HgMnSe2 (space group R-3m) / MACE-MPA-0 (machine-learned potential) / mean atomic volume: 24.6 A^3/atom
Ba2Ga2O5 (space group C2/m) / r2SCAN+D3(BJ)-ATM / mean atomic volume: 14.9 A^3/atom
CrV3Ti2 (space group R-3m) / MACE-MPA-0 (machine-learned potential) (remark: doubtful: it relaxed to a cell whose proportions differ from the given one's by over 8%) / bulk modulus B: 149 GPa
In5N4P (space group R3m) / GFN1-xTB (tight binding) (remark: without LO-TO splitting) / maximum zone-center phonon frequency (no LO-TO splitting): 435 cm^-1
Sr3Ca3PbS8 (space group R-3m) / SevenNet-0 (machine-learned potential) / wavenumber of the lowest-lying optical phonon at the Brillouin zone centre (negative if imaginary): 57.92 cm^-1
SnCdMgS3 (space group P3m1) / EV93 / electron effective mass m*: 0.30 m0
Pd2ZnAl (space group P4/mmm), on the lattice of Pd2AuAl / LAK / N(E) within ~0.2 eV of EF: 0.401 states/eV per atom / mean Fermi velocity ⟨vF⟩: 7.203 10⁵ m/s
ZnCaBaSb2 (space group Cmc2_1) / AK13 / directionally averaged hole effective mass (harmonic mean): 0.463 m0
Fr2ZnTe2 (space group Ibam) / DFT (PBEsol) / mean atomic volume: 42.8 A^3/atom
Al5Ru (space group P-62m) / DFT (r2SCAN) / unit-cell parameter a: 4.748 Å / c: 4.492 Å / ρ_calc: 4.468 g/cm3 / average nearest-neighbor distance: 2.675 Å
MgTe (space group R-3m), +1% axial strain in the [11-20] direction / r2SCAN+D3(BJ) (remark: without LO-TO splitting) / maximum zone-center phonon frequency (no LO-TO splitting): 259 cm^-1
Ag5ScSi (space group P4/mmm) / DFT (PBEsol) / ΔEf: 0.00 eV per atom
In2SrBa2O6 (space group C2/m) / r2SCANh / calculated energy gap: 2.91 eV
Nb2Hf2C3N (space group Pmmm) / hybrid DFT (HSE06) / mean atomic volume: 11.6 A^3/atom
Zn2MgO3 (space group I-4m2), at 2 GPa / PET-OMat-S (machine-learned potential) / mean atomic volume: 12.1 A^3/atom
InFe (space group P6/mmm) / DFT (r2SCAN) / ΔEf: 0.08 eV per atom
AlIn2NAs2 (space group P3m1) / DFT (LDA) / wavenumber of the lowest-lying optical phonon at the Brillouin zone centre (negative if imaginary): 46.37 cm^-1
CdInScSe3 (space group Cmcm), lattice fixed to that of ScInZnSe3 / hybrid DFT (HSE06) / calculated minimum direct energy gap: 2.227 eV
MgO (space group P42/mnm) / DFT (r2SCAN) / ΔEf: -2.83 eV per atom; vs lab value: MgO (periclase, Fm-3m): formation enthalpy -143.84 kcal/mol, or -3.1188 eV/atom
In3HfZr2 (space group P4/mmm) / PET-OMAD-S (machine-learned potential) / bulk modulus B: 99 GPa
half-Heusler NiMgSb / DFT (PBEsol) / ΔEf: -0.42 eV per atom
ZrNa2F6 (space group P-62m) / DFT (PBEsol) / Voigt–Reuss–Hill shear modulus: 28.68 GPa / Young's modulus (Voigt–Reuss–Hill average): 74.78 GPa / elastic stiffness c11: 99.84 GPa / elastic stiffness c12: 50.89 GPa / elastic stiffness c13: 30.02 GPa
PtTe (space group R-3m), (0001) in-plane biaxial strain of +0.8% / optB88-vdW / mean atomic volume: 24.7 A^3/atom; vs lab value: unstrained PtTe (R-3m): volume 22.65 Å³/atom (diffraction)
Zn2Cd3MgSe6 (space group P3m1) / DFT (PBEsol) / electron effective mass m*: 0.09 m0